r2SCAN+D3(BJ)-ATM+SOC run on SnS2 (Fd-3m), I substituting for S, 1 in 32 (remark: doubtful) finished: ΔE_sub = 0.6 eV
HSE run on CaSn₂ (R-3m) (remark: doubtful: it includes the strain energy of another functional's geometry) finished: formation enthalpy = -0.5 eV per atom
r²SCAN run on BaAuGa (P2₁3) finished: DOS near EF (about ±0.4 eV) = 0.372 states/eV per atom
HSE06+D3 run on zirconium triselenide (P2₁/m) finished: calculated band gap = 1.2 eV [measured: band gap 1.1 eV (single crystal, 295 K, optical absorption)]
HSE03 run on Sb₂SSe₂ (R3m), 2D sheet, number of layers: 2 (remark: doubtful) finished: electron affinity (EA) = 5.4 eV
r²SCAN run on Cu₃AsS₄ (P-43m), Ti substituting for Cu, site fraction 1/12 (remark: doubtful: the average over energy may be far from the value at the Fermi level itself, and can even change the other way) finished: DOS near EF (about ±0.4 eV) = 0.360 states/eV per atom
HSE run on TaNb10 (C2/m), (100) surface, 16.2 Å film (remark: doubtful: it includes the strain energy of another functional's geometry) finished: surface energy γ = 2.4 J/m^2
GGA-PBEsol run on MnFe₂Al₃(101) surface (P4/mmm), t_film = 8.1 Å finished: average nearest-neighbor distance ⟨dNN⟩ = 2.438 Å, film thickness t from the outermost nuclear positions = 7.190 Å, minimum nearest-neighbour distance = 2.394 Å
PBEsol+DMFT run on L21 Co₂FeAl, Li substituting for Co, 6.25% Li doping finished: largest long-lived d-shell local moment in the paramagnetic state = 2.530 μB, largest instantaneous d-shell moment m_inst = 2.749 μB
SevenNet-0 (machine-learned potential) run on CaCu4Si3 (P4/mmm), Bi substituting for Si (5-fold site), 1 in 12 finished: ΔE_sub = 0.9 eV
LDA run on MgScPd₆ (P4/mmm) finished: calculated band gap = 0.0 eV
r²SCAN run on Mg4Zn3O7 (R3m), Ag substituting for Mg (site 3 of 4), 8.33% Ag finished: lattice parameter a = 3.010 Å, c = 51.57 Å, average distance from the impurity site to the 6 nearest atoms = 2.260 Å, atomic volume change ΔΩ/Ω0 = 1.928 %
HSE run on strontium stannate (Imma), Ru substituting for Sn, site fraction 1/6 (remark: doubtful) finished: calculated widest DOS gap near the Fermi level EF = 1.953 eV [measured: undoped SrSnO3 (Pnma): band gap 4.1 eV]
GGA-PBEsol run on Au₃Ag (P6₃/mmc), neutral Au-site vacancy, 24-atom host supercell finished: DOS near EF (about ±0.4 eV) = 0.266 states/eV per atom
LDA run on Y2VIrRh2 (C2/m) finished: DOS near EF (about ±0.4 eV) = 0.630 states/eV per atom
GGA-PBEsol run on MgSiO3 post-perovskite (Cmcm), Cr substituting for Si, 1 in 12 finished: net spin magnetisation per cell = 2 μB, max. atomic spin moment ms = 1.725 μB
rev-vdW-DF2 run on Sc₂Zn₃Al(10-10) surface (P6₃/mmc), t_film = 13.6 Å finished: WF = 3.7 eV
r²SCAN run on Y5Sc4In4 (P-1), Zr substituting for Sc, 1 in 8 finished: ΔE_sub = 0.3 eV
r²SCAN run on Co4GaAl3 (Pmmm) finished: lattice parameter a = 2.832 Å, length of lattice vector b = 3.998 Å, c = 7.992 Å
MACE-MPA-0 (machine-learned potential) run on U₂SbN₂ (P-3m1) finished: formation enthalpy = -1.2 eV per atom
r2SCAN+D3(BJ)-ATM run on CuGaSnSe4 (I-4) finished: calculated widest DOS gap near the Fermi level EF = 0.813 eV, calculated E_gap (HOMO-LUMO) = 0.813 eV [measured: CuGaSnSe4 (tetragonal): band gap 1.42 eV]
GGA-PBEsol run on CaNbBi2O8 (Cmmm) finished: K0 = 139 GPa
GGA-PBEsol run on La3PtTe2, (100) film, about 9 Å thick (on the ordered crystal's own axes), with S for the outermost Te finished: WF = 2.8 eV
r²SCAN run on Ga₂S₂Te (I4₁md), Co substituting for Ga, site fraction 1/16 finished: net spin magnetisation per cell = 2 μB, max. atomic spin moment ms = 2.130 μB